DFT results

fcc gallium by AM05 => V/N 17.6 Å³/atom [expt.: Ga (Cmcm): volume = 18.63 Å³/atom (220 K, diffraction)]
SnSi3Ge4 [Amm2], +1.2% biaxial strain in the (001) plane by r2SCAN meta-GGA => V/N 23.4 Å³/atom
sodium iodide [Fm-3m] by RPBE => V/N 37.3 Å³/atom [expt.: volume = 33.90 Å³/atom (diffraction)]
MoW2O9 [Cmmm] by SevenNet-l3i5 (machine-learned potential) => V/N 15.6 Å³/atom
zirconium titanate [Cmmm] by DFT (PBEsol) => V/N 11.5 Å³/atom
h-boron nitride [P63/mmc] by DFT-LDA => V/N 8.8 Å³/atom [expt.: volume = 9.04 Å³/atom (diffraction)]
LuGa3O6 [Cm] by DFT (PBE) => V/N 12.6 Å³/atom
AlLiK8P4 [C2/m], +0.5% biaxial strain in the (010) plane by SevenNet-l3i5 (machine-learned potential) => V/N 37.3 Å³/atom